First-principles data

Crystal  Space group  Case  Functional  Result  experimental value
B2 AuZn  Pm-3m  at 8 GPa  DFT-PBEsol  a 3.078 angstrom; crystal density 14.94 g cm⁻³; average nearest-neighbor distance 2.666 angstrom; minimum first-shell coordination distance d_min of Zn 2.666 angstrom; maximum first-shell Zn–neighbour separation r_max 2.666 angstrom; ΔV/V -4.816 %  AuZn (B2 (CsCl type), Pm-3m) at ambient pressure: a = 3.146 Å
Lu4ScGaAl2O12  R3  +1.2% uniaxial strain along [1-100]  DFT-PBEsol  a 5.360 angstrom; unit-cell parameter c 27.92 angstrom; crystal density 7.671 g cm⁻³; average nearest-neighbor distance 1.999 angstrom; minimum first-shell coordination distance d_min of O 1.929 angstrom; maximum first-shell O–neighbour separation r_max 2.315 angstrom  -
PbGeO3  R3c  -  DFT-PBE  a 5.511 angstrom; unit-cell parameter c 13.49 angstrom; crystal density 9.207 g cm⁻³; average nearest-neighbor distance 2.095 angstrom  PbGeO3 (phase not stated): density 6.54 g/cm³ (single crystal)
CoAl3Cu2  P4mm  at 1.5 GPa  DFT-PBE  a 2.754 angstrom; unit-cell parameter c 10.65 angstrom; crystal density 5.489 g cm⁻³; average nearest-neighbor distance 2.529 angstrom; mean distance between the aluminum site and the 12 closest atoms 2.777 angstrom  -
CrO3  Ama2  +0.8% biaxial strain in the (010) plane  PBE+D3(BJ)  a 5.795 angstrom; unit-cell edge length b 8.408 angstrom; unit-cell parameter c 4.821 angstrom; crystal density 2.828 g cm⁻³; average nearest-neighbor distance 1.627 angstrom; minimum first-shell coordination distance d_min of Cr 1.581 angstrom  CrO3 (Ama2): a = 5.743, b = 8.557, c = 4.789 Å (diffraction, on the paper's own axes); unstrained CrO3 (orthorhombic, Ama2): density 2.81 g/cm³
Tl8C4Te2SeS  R3m  -2% biaxial strain in the (11-20) plane  DFT-PBEsol  a 3.978 angstrom; unit-cell parameter c 83.88 angstrom; crystal density 8.722 g cm⁻³; average nearest-neighbor distance 2.386 angstrom; minimum first-shell coordination distance d_min of S 2.621 angstrom; maximum first-shell S–neighbour separation r_max 2.754 angstrom  -
AgAlTe2 (silver aluminum telluride)  Pm  -  DFT-PBEsol  a 7.408 angstrom; unit-cell edge length b 7.802 angstrom; unit-cell parameter c 7.467 angstrom; crystal density 6.012 g cm⁻³; average nearest-neighbor distance 2.704 angstrom; β (conventional cell) 93.19 deg  -
ZrSiS (zirconium silicon sulfide)  P4/nmm  -1.2% biaxial strain in the (001) plane  DFT-PBEsol  a 3.481 angstrom; unit-cell parameter c 8.062 angstrom; crystal density 5.147 g cm⁻³; average nearest-neighbor distance 2.564 angstrom; minimum first-shell coordination distance d_min of Si 2.461 angstrom; maximum first-shell Si–neighbour separation r_max 2.788 angstrom  unstrained ZrSiS (tetragonal, P4/nmm): a = 3.544 Å, density 4.91 g/cm³ (directly measured density)